With G₀W₀@r2SCAN, we obtain for ZrO2 (space group P42/nmc) (start: r²SCAN) a least direct gap by G0W0 from r2SCAN of 6.13 eV and an excess of the least direct gap over the band gap by G0W0 from r2SCAN of 0.12 eV. As measured, ZrO2 (tetragonal, P42/nmc) has a smallest direct gap of 5.87 eV (film, nanostructure, 5 nm layers in Al2O3 nanolaminate, Al2O3 absorption subtracted, optical transmission and reflection).

Calculations on orthorhombic Cs2AsF5 (space group Cmcm, #63) with G₀W₀@r2SCAN yield a least direct gap by G0W0 from r2SCAN of 8.50 eV and an excess of the least direct gap over the band gap by G0W0 from r2SCAN of 0.06 eV.

With G₀W₀@r2SCAN, we obtain for orthorhombic LiBF4 (lithium borofluoride) (space group Cmcm, #63) (start: r²SCAN) a least direct gap by G0W0 from r2SCAN of 14.64 eV and an excess of the least direct gap over the band gap by G0W0 from r2SCAN of 0.08 eV.

Calculations on orthorhombic La3NSe3 (space group Pnma, #62) (start: r²SCAN) with G₀W₀@r2SCAN yield a least direct gap by G0W0 from r2SCAN of 2.26 eV and an excess of the least direct gap over the band gap by G0W0 from r2SCAN of 0.00 eV.

Calculations on cubic RbBF4 (rubidium fluoroborate) (space group F-43m, #216) (start: r²SCAN) with G₀W₀@r2SCAN yield a least direct gap by G0W0 from r2SCAN of 12.45 eV and an excess of the least direct gap over the band gap by G0W0 from r2SCAN of 0.00 eV.

Calculations on tetragonal NbBr4F (space group I4/m, #87) with G₀W₀@r2SCAN yield a least direct gap by G0W0 from r2SCAN of 3.02 eV and an excess of the least direct gap over the band gap by G0W0 from r2SCAN of 0.08 eV.

With G₀W₀@r2SCAN, we obtain for OsAsTe (space group P21/c) (start: r²SCAN) a least direct gap by G0W0 from r2SCAN of 1.84 eV and an excess of the least direct gap over the band gap by G0W0 from r2SCAN of 0.18 eV.

With G₀W₀@r2SCAN, we obtain for rhombohedral Ba9Sr11O20 (space group R-3m, #166) a least direct gap by G0W0 from r2SCAN of 3.79 eV and an excess of the least direct gap over the band gap by G0W0 from r2SCAN of 0.00 eV.

With G₀W₀@r2SCAN, we obtain for beta-tricalcium dinitride a least direct gap by G0W0 from r2SCAN of 1.94 eV and an excess of the least direct gap over the band gap by G0W0 from r2SCAN of 0.08 eV. Experimentally, Ca3N2 (α, anti-bixbyite, Ia-3) has a band gap of 1.55 eV.

With G₀W₀@r2SCAN, we obtain for cubic double perovskite barium magnesium tungstate (start: r²SCAN) a least direct gap by G0W0 from r2SCAN of 4.83 eV and an excess of the least direct gap over the band gap by G0W0 from r2SCAN of 0.06 eV.

Calculations on cubic Cs2RbAlBr6 (space group Fm-3m, #225) (start: r²SCAN) with G₀W₀@r2SCAN yield a least direct gap by G0W0 from r2SCAN of 6.37 eV and an excess of the least direct gap over the band gap by G0W0 from r2SCAN of 0.00 eV.

Calculations on chalcopyrite lithium aluminum ditelluride (start: r²SCAN) with G₀W₀@r2SCAN yield a least direct gap by G0W0 from r2SCAN of 3.73 eV and an excess of the least direct gap over the band gap by G0W0 from r2SCAN of 0.00 eV.

With G₀W₀@r2SCAN, we obtain for matlockite (lead chloride fluoride) (start: r²SCAN) a least direct gap by G0W0 from r2SCAN of 5.48 eV and an excess of the least direct gap over the band gap by G0W0 from r2SCAN of 0.05 eV. Experimentally, it has a band gap of 5.2 eV (single crystal, reflection spectroscopy).

With G₀W₀@r2SCAN, we obtain for trigonal Li2ThP2 (space group P-3m1, #164) (start: r²SCAN) a least direct gap by G0W0 from r2SCAN of 1.99 eV and an excess of the least direct gap over the band gap by G0W0 from r2SCAN of 0.30 eV.

With G₀W₀@r2SCAN, we obtain for tetragonal NaLaO2 (sodium lanthanum oxide) (space group I4_1/amd, #141) (start: r²SCAN) a least direct gap by G0W0 from r2SCAN of 5.19 eV and an excess of the least direct gap over the band gap by G0W0 from r2SCAN of 0.00 eV.

With G₀W₀@r2SCAN, we obtain for NaPrSe2 (space group R-3m) (remark: 4f levels left out) a least direct gap by G0W0 from r2SCAN of 4.00 eV and an excess of the least direct gap over the band gap by G0W0 from r2SCAN of 0.68 eV.

Calculations on orthorhombic K2Se3 (dipotassium triselenide) (space group Cmc2_1, #36) with G₀W₀@r2SCAN yield a least direct gap by G0W0 from r2SCAN of 2.08 eV and an excess of the least direct gap over the band gap by G0W0 from r2SCAN of 0.09 eV.